CuPt-ordered InGaP₂ (R3m, No. 160); HSEsol; calculated minimum direct band gap: 1.53 eV; ρ: 4.56 g/cm3; energy relative to competing phases: 39 meV per atom; vs observed: band gap = 1.85 eV (CuPt-ordered, 298 K, ordered alloy, smallest gap observed)
orthorhombic calcium niobium oxide CaNb₂O₄ (Pbcm, No. 57); HSE06; calculated minimum direct band gap: 2.35 eV
tetragonal Aurivillius-phase SrBi₄Ti₄O₁₅; HSE06; calculated minimum direct band gap: 3.53 eV; calculated fundamental gap including spin–orbit effects: 2.44 eV; ρ: 7.62 g/cm3; energy relative to competing phases: 54 meV per atom; vs observed: SrBi4Ti4O15 (orthorhombic, four-layer bismuth layer structure, Cmc21): density = 7.4456 g/cm³ (ceramic, X-ray density, X-ray diffraction)
RbBaTaS4 (Pnma); HSE06; calculated minimum direct band gap: 3.39 eV
chalcopyrite MgSiP₂; r²SCAN; calculated minimum direct band gap: 1.62 eV; vs observed: band gap = 2.34 eV (chalcopyrite, UV-vis-NIR transmittance)
Na2LiInP2 (Ibam); HSE06; calculated minimum direct band gap: 1.81 eV; calculated fundamental gap including spin–orbit effects: 1.80 eV; ρ: 3.00 g/cm3; energy relative to competing phases: 27 meV per atom
tetragonal CuGa₃P₂Se₂ (P4̄m2, No. 115); HSE06; calculated minimum direct band gap: 1.63 eV; calculated fundamental gap including spin–orbit effects: 1.58 eV
trigonal gallium aluminum oxide Ga₂Al₄O₉ (P3̄c1, No. 165); HSE06; calculated minimum direct band gap: 6.72 eV; calculated fundamental gap including spin–orbit effects: 6.67 eV; ρ: 4.90 g/cm3; energy relative to competing phases: 18 meV per atom
rhombohedral barium palladium oxide Ba₄PdO₆ (R3̄c, No. 167); HSE06; calculated minimum direct band gap: 2.90 eV; calculated fundamental gap including spin–orbit effects: 2.89 eV
monoclinic Cu₂ZnSnTe₃Se (Cm, No. 8); HSE06; calculated minimum direct band gap: 0.51 eV; calculated fundamental gap including spin–orbit effects: 0.24 eV
tetragonal lead tin oxide Pb₂SnO₄ (P4₂/mbc, No. 135); HSE06; calculated minimum direct band gap: 3.32 eV; ρ: 8.01 g/cm3; energy relative to competing phases: -18 meV per atom
Bi3Al5O12 (Ia-3d); HSE06; calculated minimum direct band gap: 4.59 eV
cubic Sn(CO₃)₂ (Pa3̄, No. 205); r²SCAN; calculated minimum direct band gap: 4.81 eV
Pb3SnTe4 (Cmmm); r2SCANh; calculated minimum direct band gap: 0.93 eV; ρ: 7.61 g/cm3; energy relative to competing phases: 6 meV per atom
triclinic Mg₅O₂(AsO₄)₂ (P1̄, No. 2); r2SCAN+U; calculated minimum direct band gap: 3.60 eV
rhombohedral Al₄C₃ (R3̄m, No. 166); HSE06; calculated minimum direct band gap: 2.90 eV
9R-BaMnO₃; HSE06; calculated minimum direct band gap: 3.59 eV
alpha-Y₂Si₂O₇ (P1̄, No. 2); HSE06; calculated minimum direct band gap: 6.68 eV
orthorhombic silver magnesium fluoride AgMg₂F₅ (Cmcm, No. 63); HSE06; calculated minimum direct band gap: 4.28 eV; calculated fundamental gap including spin–orbit effects: 4.23 eV
monoclinic HfSi₂O₆ (C2/c, No. 15); HSE06; calculated minimum direct band gap: 6.45 eV
monoclinic DyICl₂ (C2/m, No. 12); HSE06 (remark: 4f levels left out); calculated minimum direct band gap: 4.60 eV
monoclinic SiS₂ (P2₁/c, No. 14); HSE06+D3; calculated minimum direct band gap: 4.25 eV; ρ: 2.28 g/cm3; energy relative to competing phases: -467 meV per atom; vs observed: SiS2 (orthorhombic, Ibam): density = 2.02 g/cm³
tetragonal barium gallium oxide Ba₃Ga₂O₆ (I4/mmm, No. 139); HSE06; calculated minimum direct band gap: 2.95 eV
BiZrO4 (P-1); r2SCANh; calculated minimum direct band gap: 2.27 eV; calculated fundamental gap including spin–orbit effects: 2.27 eV; ρ: 7.66 g/cm3